Experimentally, ScMn6Ge6 (P6/mmm) has an ordered moment of 2.12 μB (for Mn, at 1.5 K, by neutron diffraction, on a powder). Calculations on ScMn6Ge6 (space group P6/mmm) with PBE yield a largest single-site spin moment (m_max) of 2.110 μ_B.